DFT results

tetragonal MnRu$_{2}$Sb (P4/mmm, no. 123) by AM05 => density of electronic states g(E) within roughly 0.4 eV on either side of the Fermi level 0.598 states/eV per atom, spin polarization near E$_{F}$ 63.19 %, largest atomic spin magnetic moment 3.521 Bohr magnetons; vs experiment: MnRu2Sb (Fm-3m): ordered moment = 4.4 μB (for Mn, neutron diffraction)
cubic ScAgCuGa (F-43m, no. 216) by WC => density of electronic states g(E) within roughly 0.4 eV on either side of the Fermi level 0.370 states/eV per atom